{"formula": "HgCN2", "sg": "P21/c", "case": "at 8 GPa", "lab value": "HgCN2 (P21/c) at ambient pressure: volume 15.25 Å³/atom (diffraction)", "xc": "rev-vdW-DF2", "volume [Å³/atom]": 13}
{"formula": "Ti4Mn3Rh", "sg": "P4/mmm", "xc": "MACE-MPA-0 (machine-learned potential)", "volume [Å³/atom]": 14}